Simulation summary

Compound  Symmetry  Case  measured  Method  Remark  Result
La2Cd2PSbO2  P4mm  -  -  r2SCAN+D3(BJ)-ATM  -  theoretical largest spacing between adjacent energy levels near the Fermi level 1.208 eV; theoretical E_LUMO − E_HOMO 1.208 eV
BaH2O7Br2  C2/c  oxygen-site sulfur (site 4 of 4), 1 of 14 replaced  -  DFT-PBEsol  -  theoretical largest spacing between adjacent energy levels near the Fermi level 2.905 eV; theoretical E_LUMO − E_HOMO 2.905 eV
Hg4SSe2Te  I-42m  neutral S vacancy, 32-atom cell  -  r2SCANh  -  theoretical largest spacing between adjacent energy levels near the Fermi level 0.656 eV; theoretical E_LUMO − E_HOMO 0.656 eV
InFeB2O6  R-3  indium-site mercury, 1 of 7 replaced  -  hybrid DFT (HSE06)  not the ground state; doubtful: the run may have ended in a false, metastable or unconverged electronic or spin state  theoretical largest spacing between adjacent energy levels near the Fermi level 2.873 eV; theoretical E_LUMO − E_HOMO 0.000 eV
Pt2Se3Te  -  2D sheet  -  HLE17  -  theoretical largest spacing between adjacent energy levels near the Fermi level 0.498 eV; theoretical E_LUMO − E_HOMO 0.498 eV
CaZrTi2O7  C2  N substituting for O (site 3 of 4), 1 in 21  -  r2SCAN+D3(BJ)-ATM  doubtful  theoretical largest spacing between adjacent energy levels near the Fermi level 2.201 eV
Na2ThF6  P321  fluorine-site chlorine (3-fold site), 1 of 18 replaced  -  DFT (r2SCAN)  -  theoretical largest spacing between adjacent energy levels near the Fermi level 6.238 eV; theoretical E_LUMO − E_HOMO 6.238 eV
Ba3MnNb2O9  P-3m1  -  ordered moment = 4.91 μB (for Mn, 1.5 K, neutron powder diffraction)  sX-LDA  -  theoretical largest spacing between adjacent energy levels near the Fermi level 3.605 eV; theoretical E_LUMO − E_HOMO 3.605 eV; highest spin moment of any atom 4.678 μB
ZrTiGe2O8  Cm  neutral oxygen vacancy (site 7 of 8), 36 atoms per supercell  -  DD-RSH-CAM  -  theoretical largest spacing between adjacent energy levels near the Fermi level 4.374 eV; theoretical E_LUMO − E_HOMO 4.374 eV
InAlPAs  I2_12_12_1  neutral phosphorus vacancy, 32 atoms per supercell  -  B3LYP  doubtful  theoretical largest spacing between adjacent energy levels near the Fermi level 0.841 eV; total magnetic moment per cell 0.500 μB; highest spin moment of any atom 0.041 μB
KLaGeSe4  P2_1  selenium-site bromine (site 4 of 4), 1 of 16 replaced  -  DFT (r2SCAN)  -  theoretical largest spacing between adjacent energy levels near the Fermi level 1.531 eV; theoretical E_LUMO − E_HOMO 0.000 eV
Fr2KFeF6  Fm-3m  potassium-site rubidium, 1 of 4 replaced  -  hybrid DFT (HSE06)  -  theoretical largest spacing between adjacent energy levels near the Fermi level 5.091 eV; theoretical E_LUMO − E_HOMO 5.091 eV; total magnetic moment per cell 20 μB; highest spin moment of any atom 4.347 μB
Na4CdAs2  R-3m  neutral sodium vacancy (9-fold site), 28 atoms per supercell  -  DFT (LDA)  -  theoretical largest spacing between adjacent energy levels near the Fermi level 0.361 eV; theoretical E_LUMO − E_HOMO 0.000 eV
BaTlO6I  P312  neutral Tl interstitial, 27-atom cell  -  DD-RSH-CAM  doubtful: a hybrid seldom loses a moment, so this one has probably kept a false state from its start  theoretical largest spacing between adjacent energy levels near the Fermi level 1.645 eV; theoretical E_LUMO − E_HOMO 0.000 eV; total magnetic moment per cell 0.000 μB; highest spin moment of any atom 0.002 μB
Cu2CdSnSeTe3  Cm  copper-site cobalt, 1 of 8 replaced  -  hybrid DFT (HSE06)  doubtful: the moment doesn't fit the electron count, so bands are partly filled on this k-mesh  theoretical largest spacing between adjacent energy levels near the Fermi level 0.514 eV; theoretical E_LUMO − E_HOMO 0.000 eV; total magnetic moment per cell 3 μB; highest spin moment of any atom 2.454 μB
δ-LiAlO2  -  aluminum-site mercury, 1 of 10 replaced  -  mBJ  -  theoretical largest spacing between adjacent energy levels near the Fermi level 4.347 eV; theoretical E_LUMO − E_HOMO 0.965 eV